Computed values

Calculations on LaCaSi4 (space group P6/mmm) with r2SCAN-L yield an atomic volume of 20.8 A^3/atom.
With SCAN+rVV10, we obtain for MgTe (space group Cmc21) an atomic volume of 33.4 A^3/atom. When MgTe (P63mc) is measured, the volume is 33.00 Å³/atom (diffraction).